DFT results

[HSEsol] Si3As4 (Fd-3m): theoretical Eg = 0.00 eV
[DFT-LDA] luzonite-type In3GaAs4 (P-43m): a = 5.931 angstrom, ρ = 5.683 g/cm^3, ⟨dNN⟩ = 2.516 angstrom
[RPBE] TiTaWCo9 (P4mm): theoretical Eg = 0.00 eV
[DFT-LDA] SrCaTi2O6 (P4mm), under biaxial strain of +1.2% in the (001) plane: harmonic average of the effective mass of holes over crystal directions = 1.352 m₀
[DFT (PBE)] In4GaBi5 (R3m), under biaxial strain of +2.25% in the (0001) plane: cell volume per atom = 40.0 Å^3/atom
[PBE+SOC] Cd2Bi (P6_3/mmc), under an applied pressure of 6 GPa (remark: doubtful): DOS near EF (about ±0.2 eV) = 0.472 states/eV per atom
[TPSS] La2FeAlO6 (P4/mmm) (remark: doubtful): total magnetic moment per atom = 0.24 μB/atom
[LDA (VWN)] ZnSnO2 (P4mm): theoretical Eg = 1.43 eV
[DFT (PBEsol)] Zr2Ir (I4/mcm), +1% biaxial strain in (001), no Poisson relaxation: theoretical Eg = 0.00 eV; vs experimental value: unstrained Zr2Ir (I4/mcm): band gap = 0 eV (a metal, no gap)
[DFT (PBE)] LaScY2O6 (P3m1): a = 3.691 angstrom, c lattice constant = 11.73 angstrom, ρ = 5.492 g/cm^3, ⟨dNN⟩ = 2.267 angstrom
[DFT (PBEsol)] Fe6PtPd (P4/mmm): DOS near EF (about ±0.2 eV) = 1.136 states/eV per atom, spin polarisation in the vicinity of the Fermi level = -51.60 %, largest on-site spin moment = 2.674 μ_B
[DFT (PBE)] PbGe2SiO8 (P2): cell volume per atom = 10.2 Å^3/atom
[DFT (PBEsol)] Ru3CoNi4 (P2/m), under +3.38% shear between [001] and [010]: DOS near EF (about ±0.2 eV) = 1.463 states/eV per atom, spin polarisation in the vicinity of the Fermi level = -22.84 %, largest on-site spin moment = 1.699 μ_B, energy relative to the unstrained structure = 4.549 meV/atom, stress in shear = 3.691 GPa
[DFT (PBE)] dilithium metasilicate (Cmc2_1), -2.4% biaxial strain in (100), no Poisson relaxation: me* = 0.57 m₀
[PET-OMat-S (machine-learned potential)] Li2TaAsO6 (R3): bulk modulus = 152 GPa
[r2SCAN meta-GGA] TaNbO4 (Pmmm), uniaxially strained by +0.5% along [010]: a = 2.874 angstrom, lattice parameter b = 7.037 angstrom, c lattice constant = 7.011 angstrom, ρ = 7.912 g/cm^3, ⟨dNN⟩ = 2.008 angstrom, shortest Nb nearest-neighbour distance = 2.004 angstrom
[DFT (PBEsol)] MoReSe4, 2D slab: DOS near EF (about ±0.2 eV) = 0.432 states/eV per atom
[PET-OMat-S (machine-learned potential)] MgCd2ZnTe4 (Cm): cell volume per atom = 34.1 Å^3/atom
[DFT (PBE)] GaAl2N3 (Cm), ordered, space group Cm, 50% unlike pairs: cell volume per atom = 11.0 Å^3/atom
[revTPSS] MnCoNiGe (F-43m): DOS near EF (about ±0.2 eV) = 0.837 states/eV per atom, average electron speed at the Fermi level = 3.048 10⁵ m/s, spin polarisation in the vicinity of the Fermi level = -47.20 %, largest on-site spin moment = 3.304 μ_B
[PBE0] MgCdW2O8 (P2): theoretical direct band gap = 5.348 eV
[PET-MAD-S 1.6 (machine-learned potential)] ScSi2NbTe8 (Cm), -1.5% uniaxial strain along [010]: cell volume per atom = 29.3 Å^3/atom
[rigid-ion Morse (force field)] Ba4ZrSnO8 (C2/m): cell volume per atom = 16.7 Å^3/atom
[rVV10] Sn2Ge2SSe3 (Pm), under biaxial strain of +3% in the (001) plane: cell volume per atom = 27.3 Å^3/atom
[HSE06@PBE] GaAl2As2P (Cm), +3.6% strain along [100], no Poisson relaxation: theoretical Eg = 1.95 eV
[DFT (PBE)] alpha-manganese(II) telluride (P6_3/mmc), uniaxially strained by -1% along [1-100] (remark: doubtful): DOS near EF (about ±0.2 eV) = 0.170 states/eV per atom
[r2SCAN meta-GGA] HfZrTi2Se8 (C222): cell volume per atom = 25.0 Å^3/atom
[r2SCAN meta-GGA] Ge2Si5C5 (P3m1), under an applied pressure of 1 GPa: a = 2.966 angstrom, c lattice constant = 19.63 angstrom, ρ = 3.839 g/cm^3, ⟨dNN⟩ = 1.909 angstrom
[DFT (PBE)] magnesium germanium nitride (R3m), under an applied pressure of 10 GPa (remark: without LO-TO splitting): highest-frequency Γ mode without LO–TO splitting = 841 1/cm
[DFT (PBEsol)] In2GaAlO6 (P-6m2), +1% biaxial strain in (0001), no Poisson relaxation: theoretical direct band gap = 1.750 eV
[DFT (PBE)] La2RuAlO6 (I4/m): formation energy from the elements = -2.65 eV atom⁻¹
[PET-MAD-S 1.6 (machine-learned potential)] In2Al3BN6 (Cm): cell volume per atom = 11.2 Å^3/atom